First-principles data

compound; symmetry; system; functional; result; expt.
CsTa68S8; Cmmm, No. 65; -; DFT-r2SCAN; net moment 0.0 μB/atom; -
La5O4Se2F2; R-3m, No. 166; -; DFT-r2SCAN; volume 20 Å³/atom; -
Cs3B11CH2; I4mm, No. 107; -; r2SCAN+rVV10; bulk modulus 60 GPa; -
LiFeVO4; Imma, No. 74; -; r2SCAN+U; "density 4.10 g/cm³; energy above competing phases 10 meV/atom"; -
In3GaO6; R-3; -; HSEsol; energy of formation -1.8 eV/atom; -
KHf2N3; I4/mmm, No. 139; -; DFT-r2SCAN; calculated band gap 1.9 eV; -
moganite (SiO2); C2/c; -; DFT-HSE06; calculated least direct gap 7.96 eV; SiO2 (P42/mnm): optical gap 8.75 eV (single crystal, 290 K, optical absorption threshold)
CuMg(OH)3; P212121, No. 19; (100) slab; r2SCAN+U+rVV10; surface energy 0.6 J/m2; -
TlAg6Cu6Al11S24; C2, No. 5; -; r2SCANh; calculated band gap 1.7 eV; -
ordered HfTe0.5S1.5; C2/m, No. 12; -; r2SCAN+rVV10; volume 25 Å³/atom; -
NaMnZnIn14As16; C2; -; DFT-r2SCAN; "density 5.42 g/cm³; energy above competing phases 47 meV/atom; cohesive energy 2.94 eV/atom; states at Fermi level 0.11 per eV per atom"; -
BSb; F-43m; -; DFT-HSE06; calculated band gap 1.2 eV; -
TlScSe2; R-3m, No. 166; (0001) slab; r2SCAN+rVV10; surface energy 0.3 J/m2; -
Ca4PBr5; C2/m, No. 12; -; r2SCAN+rVV10; "shear modulus 16 GPa; Young's modulus 40 GPa"; -
NiPtGeSi; P21/m, No. 11; (001) slab, no spin; DFT-r2SCAN; work function 4.5 eV; -
Hf3C2S2; R-3m, No. 166; -; DFT-r2SCAN; net moment 0.0 μB/atom; -
Ge20Sb3I4; Pm-3n, No. 223; -; r2SCAN+rVV10; calculated band gap 0.0 eV; -
ordered Ga0.125Al0.875N; Cm, No. 8; -; DFT-HSE06; volume 10 Å³/atom; -
Cs2Pd3Se4; Fmmm; neutral Se vacancy, Se-rich; DFT-r2SCAN; defect formation energy 2.4 eV; -
Ti3O3N2; Cmcm, No. 63; aluminum replacing titanium; r2SCAN, against HSE06's band edges; "defect's donor level, below the conduction-band bottom 1.79 eV; defect's deepest level, from the nearer band edge 0.94 eV; height of Al's acceptor level above the valence-band top 0.94 eV"; -
SiC (silicon carbide); Pm, No. 6; -; DFT-r2SCAN; volume 10 Å³/atom; SiC (24-layer polytype, R3m): volume 10.37 Å³/atom (diffraction)
Cs3Sc8Th3Se16; P3m1, No. 156; -; DFT-PBEsol; volume 26 Å³/atom; -
Sr3AlN3; C2/m, No. 12; -; r2SCAN+rVV10; volume 17 Å³/atom; -
Ti4AlSnB3N; P-6m2, No. 187; -; DFT-r2SCAN; energy of formation -1.0 eV/atom; -